| Compound | Space group | System | experiment | Functional | Remark | Result |
|---|---|---|---|---|---|---|
| Hf3RuPd2 | No. 123 | (110) face, 4.5 Å thick film | - | DFT (PBEsol) | - | density of states within about 0.2 eV of the Fermi level 0.779 states/eV per atom |
| TiTaNi2Al2Si2 | No. 25 | - | - | hybrid DFT (HSE06) | - | calculated band gap 0.00 eV |
| Nb2Si3C5 | No. 156 | - | - | PBEsol+DMFT | - | largest lasting moment of a d shell in the paramagnet 0.133 μB; largest instantaneous moment of a d shell 1.629 μB |
| InAu | Pm-3m | - | InAu (phase not stated): band gap 0 eV (a metal, no gap) | GW (G₀W₀@PBEsol) | - | calculated band gap 0.00 eV |
| AgIn4 | No. 139 | neutral C_i, Ag-rich case, periodic cell with 25 atoms | - | PET-OMat-S (machine-learned potential) | - | formation energy 2.81 eV |
| HfPt4Ni3 | C2/m | Al substituting for Ni (next to 4 Ni and 8 Pt), 1 in 12 | - | DFT (r2SCAN) | - | density of states within about 0.4 eV of the Fermi level 0.707 states/eV per atom; spin polarisation near the Fermi level -39.63 %; net spin moment of the cell 9.416 μB; largest spin moment on one atom 0.977 μB |
| Y4BiAs2Se | No. 10 | neutral Bi_i, 32-atom supercell, elemental reference states | - | hybrid DFT (HSE06) | doubtful: it includes the strain energy of another functional's geometry | formation energy 3.47 eV |
| Rb2CuAuBr6 | No. 139 | - | - | DFT (LDA) | - | calculated band gap 0.79 eV |
| cubic Laves phase TiCo2 | - | La_Ti, 1/8 substitution | - | DFT (PBEsol) | - | density of states within about 0.4 eV of the Fermi level 1.355 states/eV per atom |
| ScGe2TaO8 | No. 82 | W_Ta, 1/4 substitution | - | hybrid DFT (HSE06) | - | lattice constant a 4.791 Å; lattice constant c 10.34 Å; mean distance from the doped site to its 8 nearest neighbours 2.091 Å; change in volume per atom -0.478 % |
| ScZrS3 | No. 188 | - | - | SCAN | doubtful: it includes the strain energy of another functional's geometry | formation energy -1.97 eV per atom |
| Pd5Ni | No. 155 | (10-10) face, 6.7 Å thick film | - | DFT (r2SCAN) | - | work function 4.59 eV |
| Ta8V | I4/mmm | - | - | DFT (PBEsol) | without LO-TO splitting | highest zone-center phonon frequency 206 cm⁻¹ |
| Zr2InN | No. 166 | (11-20) face, 4.9 Å thick film | - | r2SCAN+SOC | - | density of states within about 0.2 eV of the Fermi level 0.491 states/eV per atom |
| A15 Mo3Al | No. 223 | Ru_Mo, 1/24 substitution | - | DFT (r2SCAN) | - | substitution energy 0.10 eV |
| Sc5MoN6 | C2/m | (010) surface, 4.7 Å film | - | r2SCAN+SOC | - | density of states within about 0.2 eV of the Fermi level 0.497 states/eV per atom |
| ZrGa2Al3 | No. 15 | - | - | hybrid DFT (HSE06) | - | density of states within about 0.4 eV of the Fermi level 0.275 states/eV per atom |
| PdAg2GaF6 | No. 2 | - | - | SevenNet-l3i5 (machine-learned potential) | - | lowest optical phonon at the zone centre (negative if imaginary) 49.76 cm⁻¹ |
| Y8Sb3Te4 | No. 12 | Bi_Sb (site 1 of 2), 1/6 substitution | - | DFT (PBEsol) | - | density of states within about 0.4 eV of the Fermi level 0.468 states/eV per atom |
| Cu2CdSiTe4 | No. 42 | - | - | DFT (PBEsol) | - | calculated band gap 0.39 eV |
| SnGeS3 | No. 14 | nanosheet, number of layers: 1 | bulk SnGeS3 (P21/c): band gap 2.23 eV | sX-LDA | - | calculated band gap 2.32 eV |
| Ag4Cl3Br | I-42m | Te substituting for Cl (site 2 of 2), 1 in 12 | - | PET-OMat-S (machine-learned potential) | - | substitution energy 1.60 eV |
| Sc5Au4In | No. 123 | - | - | DFT (r2SCAN) | - | density of states within about 0.2 eV of the Fermi level 0.651 states/eV per atom |
| BaCaGa | No. 129 | neutral O_i, 24-atom supercell, elemental reference states | - | DFT (r2SCAN) | - | formation energy -5.22 eV |